Simulation summary

Crystal & Space group & System & Method & Average volume per atom [Å^3/atom] & lab value \\
\hline
ordered Mg0.5Hg0.5SnP2 & I-4 & - & PET-MAD-S 1.6 (machine-learned potential) & 25 & - \\
niobium(IV) sulfide & Cm & - & optPBE-vdW & 20 & - \\
Au3Sr2Ge & R-3m & - & rev-vdW-DF2 & 23 & - \\
ordered Ga0.25Al0.75Sb & P-4m2 & - & SCAN & 29 & - \\
A15 SnV3 & - & - & r²SCAN & 15 & volume = 15.44 Å³/atom (diffraction) \\
MgCd2ZnSe4 & R3m & - & PBEsol & 26 & - \\
ordered In0.5Al1.5NAs & P3m1 & 20 GPa & r²SCAN & 15 & - \\
zinc germanium diarsenide & Pna21 & - & r2SCAN+rVV10 & 22 & ZnGeAs2 (I-42d): volume = 22.40 Å³/atom (diffraction) \\